Calculated properties

When MgZn5SiO8 (space group Immm, No. 71) is calculated with r²SCAN+D3(BJ) (remark: doubtful: it includes the strain energy of another functional's geometry), the heat of formation is -2.07 eV/atom. We ran HSE on CdO (space group Fm-3m) (+0.8% biaxial strain in the (001) plane) (remark: doubtful) and found that its calculated lowest direct band-gap energy E_dir is 2.098 eV. In experiments on CdO (Fm-3m), the smallest direct gap is 2.29 eV (polycrystal, Burstein-shifted, degenerate n-type, 0.9-1.6e20 electrons per cm3, photocurrent quantum-yield spectra). When Ta2CuCo3Ni2 (space group Cmmm, No. 65) is calculated with HSE, the density of electronic states g(E) within roughly 0.2 eV on either side of the Fermi level is 0.236 states/eV per atom. We ran HSE on Hf2ZrGeO8 (space group Cmmm) (remark: doubtful: it includes the strain energy of another functional's geometry) and found that its heat of formation is -3.14 eV/atom. We ran WC on Ba2MnZn2As2O2 (space group I4/mmm, No. 139) (spins ferromagnetic) (remark: doubtful: it includes the strain energy of another functional's geometry) and found that its heat of formation is -1.45 eV/atom. When NiPS3 (space group C2/m) is calculated with rev-vdW-DF2, the calculated lowest direct band-gap energy E_dir is 0.613 eV. Experiment gives it an optical gap of 1.8 eV (roughly, the onset of absorption above weak d–d peaks, between 10 and 400 K, by spectroscopic ellipsometry, on a single crystal). We ran rVV10 on C3I3Sb3 (space group R-3c, No. 167) (at 3 GPa) and found that its mean atomic volume is 29.4 Å³/atom. We ran HSE06+D3 on C4H12F4O2Se2Sn2 (space group P-1, No. 2) and found that its distance from oxygen to the furthest atom in its first coordination sphere is 1.712 Å. We ran rev-vdW-DF2 on Al3PSeS2 (space group Cm, No. 8) and found that its mean atomic volume is 22.9 Å³/atom. When VSn3S5Se3 (space group Cm) is calculated with r²SCAN, the heat of formation is -0.53 eV/atom. We ran PET-OMAD-S (machine-learned potential) on InAl7N2P6 (space group Pmm2, No. 25) (+2.4% uniaxial strain along [010]) and found that its mean atomic volume is 18.1 Å³/atom. We ran WC on an ultrathin sheet of CdSnSeTe (remark: doubtful) and found that its E_vac − E_VBM is 4.86 eV. When B2 NiTi (space group Pm-3m, No. 221) is calculated with TPSS, the optical reflectivity at a wavelength of 589 nm is 36.60 %, the real refractive index (589 nm) is 3.360, the imaginary refractive index (589 nm) is 1.480, the real refractive index (193 nm) is 1.084 and the imaginary refractive index (193 nm) is 1.864. When Hg2Cd3S4Te (space group R3m) (+0.75% biaxial strain in the (10-10) plane) is calculated with r²SCAN, the lattice strain Δd/d_0 of the (10-10) planes is -0.914 %. When Y4RuNi3 (space group I4/mmm, No. 139) (I4/mmm order with 50% unlike pairs) is calculated with SevenNet-l3i5 (machine-learned potential), the B_0 is 86 GPa. When Fe6In2SnPb3 (space group Imm2, No. 44) (at 3 GPa) is calculated with r²SCAN (remark: not the ground state), the density of electronic states g(E) within roughly 0.4 eV on either side of the Fermi level is 0.532 states/eV per atom, the DOS spin polarization near E_F is -26.88 % and the maximum site-projected spin moment is 2.636 Bohr magnetons. We ran HSE on CsZn2I5 (space group C2) and found that its heat of formation is -1.08 eV/atom. We ran HSE on SiGeO4 (space group I-4) and found that its B_0 is 27 GPa. We ran HSE on CuPt (space group Pmma) and found that its density of electronic states g(E) within roughly 0.2 eV on either side of the Fermi level is 0.333 states/eV per atom, its Hill-averaged shear modulus G_H is 32.74 GPa, its modulus of elasticity (Hill average) is 92.95 GPa, its ν (Hill average) is 0.419, its longitudinal sound velocity v_l (polycrystalline) is 3.866 km/s and its transverse wave speed c_T in a polycrystalline solid is 1.440 km/s. We ran r²SCAN on Ir4SiGe (space group Pmn21, No. 31) and found that its a is 4.023 Å, its unit-cell parameter b is 5.344 Å, its unit-cell edge length c is 7.732 Å, its ρ is 17.37 g cm⁻³, its average nearest-neighbor distance is 2.453 Å and its minimum distance from Si to its nearest neighbors is 2.402 Å. We ran rev-vdW-DF2 on Ga2TeS (space group R3m, No. 160) and found that its heat of formation is -0.46 eV/atom. We ran rVV10 on C20H8S2 (space group P21/c, No. 14) and found that its mean atomic volume is 10.5 Å³/atom. In experiments on it, the volume is 10.75 Å³/atom (173 K, diffraction). When NbWGe (space group P4/nmm, No. 129) is calculated with GGA-PBEsol, the heat of formation is -0.18 eV/atom. When Zn3TlInSe6 (space group R3, No. 146) is calculated with SevenNet-0 (machine-learned potential), the heat of formation is -0.55 eV/atom.